* BaCu2Se2 (Pnma), +1.5% biaxial strain in the (001) plane: LDA computed energy band gap 0.60 eV; vs observed: BaCu2Se2 (Pnma): optical gap 1.8 eV (roughly, at room temperature, by optical transmission and diffuse reflectance, on a polycrystal)